DFT results

Formula  Symmetry  System  Functional  Remark  Net magnetic moment [μB per atom]  measured
NiFe3O6  Cmmm, orthorhombic  under uniaxial strain of -1.5% in the [001] direction  DFT-HSE06  doubtful: the k-mesh, or the interpolation on it, may be too coarse  0.54  -
L21 Co2FeSi  -  +5.4% [001]/[110] shear strain  DFT-r2SCAN  -  1.50  unstrained Co2FeSi (L2_1 Heusler, Fm-3m): saturation moment per atom = 1.492 μB (5 K, SQUID magnetometry)
Y2CoNi3Si4  P-4m2  +1.5% biaxial strain in the (100) plane  MS-PBEl  -  0.07  -
FeRh4CuGa2  P4/mmm, tetragonal  -  AM05  -  0.57  -
TiTaMn4  F-43m  -  DFT (LDA)  -  0.32  -
USiS  P4/nmm, tetragonal  (001) plane strained biaxially by +2.4%  TM  -  0.61  -
Fe3As2O8  P-1, triclinic  (001) plane strained biaxially by -1%  DFT-HSE06  -  0.92  -
Cu2CoGaSe4  Fmm2  spins parallel  DFT-r2SCAN  -  0.29  -
La2CoN3  Immm, orthorhombic  -  DFT (LDA)  -  0.31  -
ScBi3Ru2O9  C2/m  at 5 GPa  DFT-HSE06  -  0.14  -
IrF4  Fdd2, orthorhombic  under 7.5 GPa pressure  SCAN  doubtful: the smearing may have much effect on the result  0.20  -
Sr2RuBiO6  Fm-3m, cubic  -  DFT-HSE06  -  0.30  -
Ni3Co3Ga2  Pmmm, orthorhombic  (001) plane strained biaxially by +1.2%  DFT-PBEsol  -  0.61  -
PuOs2Sn2  I4/mmm  -  rVV10+SOC  -  0.97  -
TmCd3  Pm-3m, cubic  -  PBEsol+U  -  0.29  -
Co4N  Pm-3m, cubic  under uniaxial strain of -1% in the [001] direction  AM05+SOC  -  1.23  -